CrIr₃ (space group Pm3̄m, No. 221), under uniaxial strain of -0.75% in the [111] direction by HSE06 => net magnetic moment 0.38 μB/atom
PtZr₃S₆Se₂ (space group R3̄m, No. 166), under uniaxial strain of +1.6% in the [0001] direction by HSE06 => calculated smallest direct gap 1.248 eV, energy relative to the unstrained cell 1.222 meV/atom, uniaxial stress, positive in tension 1.116 GPa
Zr7Mn2 (space group C2/m), on the lattice of Ti7Mn2 by r2SCAN => mean distance to the nearest neighbour 2.575 Å, mean distance from the Zr site to its first shell of neighbours 2.875 Å
PbZnSSe (space group Cm, No. 8) by MACE-MPA-0 (machine-learned potential) => formation energy -0.54 eV/atom
YbPdAs (space group P-62m), at 6 GPa by MACE-MPA-0 (machine-learned potential) => volume 18.2 Å³/atom
PtIrNi2Al4 (space group Pmm2) by TPSS => density of states within about 0.2 eV of the Fermi level 0.340 states/eV per atom
La₄IrO₇ (space group C2/m, No. 12) by SevenNet-0 (machine-learned potential) => formation energy -2.92 eV/atom
Y₄Al₅Zn (space group Amm2, No. 38), under uniaxial strain of +0.5% in the [100] direction by HSE06 => volume 22.4 Å³/atom
marcasite-type rhodium pernitride, under uniaxial strain of -0.8% in the [010] direction by PBEsol+DMFT => largest lasting moment of a d shell in the paramagnet 0.089 μB, largest instantaneous moment of a d shell 1.257 μB, mass enhancement of the quasiparticles 1.096
InGaB₂As₄ (space group P1, No. 1), +1.5% (001) biaxial strain, out-of-plane dimension fixed by GW (G0W0@HSE06) => calculated band gap 0.71 eV
Hf4NbMoN6 (space group Amm2) by HSE06 => volume 11.1 Å³/atom
fct iron platinum by PBEsol+SOC => density of states within about 0.2 eV of the Fermi level 0.663 states/eV per atom, largest spin moment on one atom 2.811 μB, largest orbital moment on one atom, in size 0.062 μB; vs experiment: ordered moment 2.8 μB (for Fe, by neutron diffraction, on a bulk sample)
MnCo₂In (space group Fm3̄m, No. 225) by PBEsol => bulk modulus 181 GPa
TiAlO₃ (space group Pnma, No. 62) by MACE-MPA-0 (machine-learned potential) => shear modulus (Hill average) 99.08 GPa, Young's modulus (Hill average) 257.7 GPa, Poisson's ratio (Hill average) 0.300, longitudinal speed of sound in a polycrystal 8.820 km/s, transverse speed of sound in a polycrystal 4.710 km/s, elastic Debye temperature 749.3 K
C5H4N2O3S2 (space group P-1) by r2SCAN => calculated band gap 2.34 eV
RbIrBiO₆ (space group P312, No. 149) by SCAN => density of states within about 0.2 eV of the Fermi level 0.806 states/eV per atom, largest spin moment on one atom 0.000 μB